{"formula": "Bi1 Sb3 Se4 Te2", "case": "ultrathin sheet", "xc": "WC", "calculated band gap [eV]": 0.8}
{"formula": "chalcopyrite CuInSe2", "sg": "I-42d", "case": "(110) surface, 6.1 Å film", "xc": "DFT-PBEsol", "calculated band gap [eV]": 0.6, "experiment": "bulk CuInSe2 (I-42d): band gap = 1.04 eV (298 K)"}
{"formula": "S1 Se1 Zn2", "sg": "Pmc21", "case": "(010)-oriented surface, 13.4-Å-thick slab", "xc": "PBE0@PBE", "remark": "doubtful: differences from other cells or methods may come from unequal k-meshes, smearings or other settings", "calculated band gap [eV]": 3.5}
{"formula": "N1 V1", "case": "(11-20)-oriented film, approximately 8 Å thick", "xc": "DFT-PBEsol", "remark": "doubtful", "calculated band gap [eV]": 0.0}
{"formula": "Cd1 Mg1 S1 Se1", "sg": "P3m1", "case": "(11-20)-oriented surface, 8.4-Å-thick slab", "xc": "HSE06@PBE", "calculated band gap [eV]": 2.9}
{"formula": "O3 Ti2", "sg": "R-3c", "case": "(0001)-oriented surface, 6.9-Å-thick slab", "xc": "DFT (LDA)", "calculated band gap [eV]": 0.0, "experiment": "bulk O3 Ti2 (R-3c): band gap = 0.1 eV"}
{"formula": "Al6 As3 P1 Sb2", "sg": "Cm", "xc": "DFT-PBEsol", "calculated band gap [eV]": 1.1}
{"formula": "Heusler TiFe2Sn", "sg": "Fm-3m", "case": "(110)-oriented surface, 10.5-Å-thick slab", "xc": "DFT-PBE", "remark": "doubtful", "calculated band gap [eV]": 0.0}
{"formula": "beta-Si3N4", "sg": "P63/m", "case": "(0001) surface, 4.4 Å film", "xc": "DFT (LDA)", "calculated band gap [eV]": 1.3, "experiment": "bulk Si3N4 (amorphous): band gap = 5.0 eV (approximate value)"}
{"formula": "zinc-blende GaP", "sg": "F-43m", "case": "(110)-oriented surface, 5.8-Å-thick slab", "xc": "DFT-PBE", "calculated band gap [eV]": 0.5, "experiment": "bulk GaP (zincblende, F-43m): band gap = 2.25 eV (indirect)"}
{"formula": "Ga1 In3 Se4", "case": "ultrathin sheet", "xc": "DFT-HSE06", "calculated band gap [eV]": 2.2}
{"formula": "Al1 Ga3 N4", "sg": "P-43m", "xc": "DFT-PBEsol", "calculated band gap [eV]": 2.1, "experiment": "Al0.25Ga0.75N (alloy, amorphous): optical gap = 4.1 eV (film, from transmission cutoff near 300 nm, UV-visible transmission)"}
{"formula": "S1 Se1 W1", "sg": "R3m", "case": "ultrathin sheet, 3 layers thick", "xc": "DFT-HSE06", "calculated band gap [eV]": 0.8, "experiment": "S1 Se1 W1 (R3m): optical gap = 1.84 eV (film, 1 layer, photoluminescence band centre)"}
{"formula": "Al5 As3 P2", "sg": "Cm", "case": "(010)-oriented surface, 4.0-Å-thick slab", "xc": "HSE03", "calculated band gap [eV]": 2.6}
{"formula": "CuPt-type InGaP2", "xc": "PBE+D3", "calculated band gap [eV]": 0.6, "experiment": "band gap = 1.85 eV (CuPt-ordered, 298 K, ordered alloy, smallest gap observed)"}
{"formula": "Al3 As3 Ga2 P2", "sg": "Imm2", "case": "(100)-oriented surface, 4.0-Å-thick slab", "xc": "PBE+D3(BJ)", "calculated band gap [eV]": 1.9}
{"formula": "Br1 Mo1 Te4", "sg": "P-1", "case": "ultrathin sheet, 1L nanosheet", "xc": "DFT-HSE06", "calculated band gap [eV]": 1.6}
{"formula": "Ga2 S1 Se1", "sg": "P63mc", "xc": "DFT (LDA)", "calculated band gap [eV]": 1.1}
{"formula": "Cd1 Mg2 O3", "sg": "Immm", "xc": "DFT-PBEsol", "calculated band gap [eV]": 1.7}
{"formula": "B2 Co1 Mn1 Ni2", "sg": "Fmm2", "case": "(110)-oriented surface, 7.2-Å-thick slab", "xc": "PW91", "calculated band gap [eV]": 0.0}
{"formula": "Al2 Cu1 Rh1", "sg": "P4/mmm", "case": "(110)-oriented surface, 8.4-Å-thick slab", "xc": "DFT-PBEsol", "calculated band gap [eV]": 0.0}
{"formula": "F1 O2 Rb1 S1", "sg": "P21/m", "case": "(001)-oriented surface, 20.4-Å-thick slab", "xc": "DFT-PBEsol", "calculated band gap [eV]": 4.0}
{"formula": "PtS2", "sg": "P-3m1", "case": "sheet, 3 layers", "xc": "DFT-HSE06", "calculated band gap [eV]": 1.1, "experiment": "PtS2 (1T layered, P-3m1): band gap = 1.03 eV (few layers, film, 3.8 nm, 77 K, STS)"}
{"formula": "wurtzite AlP", "sg": "P63mc", "xc": "AM05", "calculated band gap [eV]": 1.9, "experiment": "AlP (phase not stated): band gap = 2.45 eV (approximate)"}